First-principles data

| Compound | Symmetry | Case | Functional | Remark | Vacuum work function [eV] | experiment |
|---|---|---|---|---|---|---|
| tetragonal HfCo$_2$Si$_2$ | I4/mmm, tetragonal | (100) face, 7.4 Å slab | PBE | - | 4.60 | - |
| Pt2Si3 | P63/mmc | (0001) surface, 18.0 Å film | PW91 | - | 4.32 | - |
| cubic PtLi$_2$Sb | F$\bar{4}$3m, cubic | (110) face, 9.0 Å slab | PBEsol | - | 4.06 | - |
| In2GaTe4 | P3m1 | sheet, 2 layers | LDA | doubtful | 4.04 | - |
| Ti2NiSn | Ama2 | (100) surface, 9.1 Å film | PW91 | - | 3.86 | - |
| orthorhombic AlNi | Pmmn, orthorhombic | (001) face, 20.4 Å slab | r2SCAN | - | 3.89 | AlNi (Pm-3m): work function 4.8 eV (single crystal, (110) face) |
| TaN | - | thin (11$\bar{2}$0)-oriented layer, roughly 9 Å in thickness, outermost Ta sites occupied by V | PBE | - | 4.04 | - |
| rhombohedral WSSe | R3m, rhombohedral | 2D sheet, layer count 4 | PBE+D3(BJ) | doubtful | 3.26 | - |
| tetragonal CuMnAl$_2$ | P4/mmm, tetragonal | (110) face, 8.0 Å slab | optB88-vdW | - | 4.51 | - |
| anti-CdI2-type Ag$_2$F | - | (11$\bar{2}$0) face, 7.4 Å slab | PBEsol | - | 4.43 | - |
| monoclinic Hf$_3$SSe$_2$Te$_3$ | Cm, monoclinic | 2D sheet, layer count 2 | PBE+D3(BJ) | doubtful | 4.70 | - |
| Sc$_4$SSe$_3$Te$_2$ | - | bromine dopant on a tellurium site in a sheet, 1 out of 4 | PBEsol | doubtful | 5.25 | - |
| orthorhombic NiPdGeSi | Pmn2$_1$, orthorhombic | (100) face, 3.5 Å slab | PBE | - | 4.64 | - |
| rhombohedral Pd$_2$Pt$_3$ | R$\bar{3}$m, rhombohedral | (10$\bar{1}$1) face, 9.5 Å slab | PBEsol | - | 5.38 | - |
| tetragonal Co$_2$ThSi$_2$ | I4/mmm, tetragonal | (100) face, 4.0 Å slab | r2SCAN | - | 4.12 | - |
| orthorhombic TaTiGe$_2$Si$_2$ | F222, orthorhombic | (110) face, 4.2 Å slab | r2SCAN | - | 4.46 | - |